Computed values

Formula	Symmetry	Case	Theory	Remark	Result	observed
orthorhombic TiMoH	Amm2, orthorhombic	-2.4% biaxial strain parallel to (001)	PET-OMat-S (machine-learned potential)	-	atomic volume 11 Å3/atom	-
trigonal Mo2SSe3	P-3m1, trigonal	P-3m1 ordering, 20% unlike pairs	PET-OMat-S+D3(BJ) (machine-learned potential)	-	ΔHf -0.8 eV/atom	-
monoclinic Ni3AuCu2Sn2	Pm, monoclinic	-2.4% biaxial strain parallel to (001)	revPBE	-	calculated bandgap 0.0 eV	-
tetragonal IrNiSi2	P4mm, tetragonal	-	PBEsol	-	D(E) averaged from about 0.2 eV below to about 0.2 eV above EF 0.410 states/eV per atom; average vF 4.280 10⁵ m/s	-
NaLiTe2	P63/mmc	-0.75% biaxial strain in the (0001) plane	PBE	doubtful	D(E) averaged from about 0.2 eV below to about 0.2 eV above EF 0.097 states/eV per atom	-
monoclinic Hf3NiSi4	Pm, monoclinic	+0.75% biaxial strain parallel to (010)	PBEsol	-	D(E) averaged from about 0.2 eV below to about 0.2 eV above EF 0.473 states/eV per atom; strain energy 1.126 meV per atom; mean in-plane stress (negative in compression) 1.427 GPa	-
cubic perovskite BaRuO3	-	under 6 GPa	HSEsol	-	magnetic moment 0.4 μB/atom	BaRuO3 (3C cubic perovskite, Pm-3m) at ambient pressure: saturation moment per atom 0.16 μB
tetragonal CoCuAl2	P4/mmm, tetragonal	-	r2SCAN+rVV10	-	ΔHf -0.4 eV/atom	-
Ag2AlGaSe4	I-4	-	PBEsol+D3(BJ)	without LO-TO splitting	highest optical phonon frequency at Γ 357 cm⁻¹	-
HfSiC2	P63mc	-	r2SCAN+rVV10	-	ΔHf -0.2 eV/atom	-
tetragonal RuNiTi2	P4/mmm, tetragonal	constrained to the RuNiAl2 lattice	PBE	-	D(E) averaged from about 0.2 eV below to about 0.2 eV above EF 0.961 states/eV per atom; average vF 3.068 10⁵ m/s	-
monoclinic Cu4In3GaO8	P2/m, monoclinic	under 3 GPa	PBE	doubtful	hole effective mass mh* harmonically averaged over directions 1.291 mₑ	-
orthorhombic Pt3Cu	Pmmm, orthorhombic	+2.4% [001] uniaxial strain	WC	-	D(E) averaged from about 0.2 eV below to about 0.2 eV above EF 1.437 states/eV per atom; average vF 2.644 10⁵ m/s	-
trigonal Ba3SrTa2O9	P-3m1, trigonal	-	AM05	doubtful: the result may have an error that comes from the set-up or the analysis	me* 0.67 mₑ	-
orthorhombic Ni2PtPd	Pmmm, orthorhombic	-	PBEsol	doubtful	average vF 2.387 10⁵ m/s	-
trigonal TiTaNbC3	P3m1, trigonal	-	MS2	doubtful: it includes the strain energy of another functional's geometry	ΔHf -0.7 eV/atom	-
LaInPb	I41md	-	r2SCAN	-	D(E) averaged from about 0.2 eV below to about 0.2 eV above EF 0.560 states/eV per atom	-
cubic La2TiVO6	Fm-3m, cubic	-	MACE-MPA-0 (machine-learned potential)	without LO-TO splitting	highest optical phonon frequency at Γ 692 cm⁻¹	-
monoclinic Pt3CoGeSi3	Pm, monoclinic	-	optB88-vdW	doubtful: it includes the strain energy of another functional's geometry	ΔHf -0.5 eV/atom	-
Sr2TiRuO6	I4/m	-0.5% biaxial strain in the (100) plane	MACE-MPA-0 (machine-learned potential)	-	strain energy 0.508 meV per atom; mean in-plane stress (negative in compression) -1.276 GPa	-
trigonal HfZrNbN3	P-3m1, trigonal	-	PBEsol	-	atomic volume 11 Å3/atom	-
rhombohedral LaAlO3	R-3c, rhombohedral	-	HSE06+D3(BJ)	-	calculated direct band gap 5.586 eV	band gap 5.6 eV (single crystal, optical measurement)
orthorhombic Zn7S6Se	Imm2, orthorhombic	-1.5% biaxial strain parallel to (001)	mBJ	doubtful: the differences between the cells may be largely numerical noise or rounding	hole effective mass mh* harmonically averaged over directions 0.592 mₑ	-
rhombohedral GaAlP2	R3m, rhombohedral	under 3 GPa	GFN1-xTB (tight binding)	-	atomic volume 21 Å3/atom	-